Computed values

Ta5W4Mo (P4/mmm), (101) surface, 12.6 Å film | r2SCAN meta-GGA | vacuum work function: 4.00 eV
Pt$_5$SSe$_8$Te (P3m1, No. 156), neutral Pt vacancy defect (site 2 of 5), 45 atoms per supercell, pure elements as reference | r2SCAN+D3(BJ) | E$_f$: 3.18 eV
MoRu2Ni2 (I4mm), W substituting for Mo, 1 in 5 | HSE06 hybrid DFT | density of states N(E) averaged over approximately E$_F$ ± 0.4 eV: 0.821 states/eV per atom
K2As3 (Fmmm), neutral As vacancy (site 1 of 2), 30-atom cell | HSE06 hybrid DFT | calculated occupied-unoccupied gap: 0.378 eV | M$_{tot}$ per cell: 1 Bohr magnetons | maximum site-projected spin moment: 0.166 Bohr magnetons
Tl$_3$AsSeS$_2$ (Cm, No. 8) | r2SCAN meta-GGA | electron effective mass m*: 0.76 m_0
Cu$_2$SnSeTe$_2$ (Cmc2$_1$, No. 36) | PET-OMAD-S (machine-learned potential) | bulk modulus K: 54 GPa
Ta2Nb2Ir (Fmmm) | HSEsol+SOC | calculated bandgap: 0.00 eV
Ti$_2$VO$_6$ (P4$_2$/mnm, No. 136) | DFT (PBEsol) | lattice parameter along the a axis: 4.574 Å | c: 8.696 Å
anti-CdI2-type Ta$_2$C, Cd substituting for Ta, 1 out of 18 | r2SCAN meta-GGA | substitution energy E$_{sub}$: 3.76 eV
CdGeO3 perovskite (Pnma) | HSE06 hybrid DFT | lattice parameter along the a axis: 5.272 Å | unit-cell edge length b: 7.440 Å | c: 5.214 Å | calculated density: 7.569 g cm⁻³ | mean nearest-neighbour distance: 1.967 Å | shortest interatomic contact: 1.899 Å [experimental value: a = 5.261, b = 7.426, c = 5.211 Å (diffraction, on the paper's own axes); CdGeO3 (diopside type, C2/c): density 5.7 g/cm³ (direct density measurement)]
Sc$_4$Al$_3$N$_7$ (Cm, No. 8) | HSE06 hybrid DFT | calculated widest DOS gap near the Fermi level E$_F$: 1.652 eV | calculated occupied-unoccupied gap: 1.652 eV
SrMg3Ag2 (P6/mmm), neutral Ag vacancy, 36-atom cell | DFT (PBEsol) | density of states N(E) averaged over approximately E$_F$ ± 0.4 eV: 0.531 states/eV per atom
(010)-oriented Ba$_5$Bi$_2$O$_2$ surface (C2/m, No. 12), 8.3 Å thin film | r2SCAN meta-GGA | ionization energy: 2.35 eV
AuBaGe₂Pd (Cmme) | HSE06 hybrid DFT | density of states N(E) averaged over approximately E$_F$ ± 0.4 eV: 0.411 states/eV per atom
CuBiSF$_2$ (Cmcm, No. 63) | DFT (PBEsol) | static dielectric constant: 35.0
cobaltite (CoAsS), (010) facet, 5.5 Å thin film | PBEsol+U | ionization energy: 5.10 eV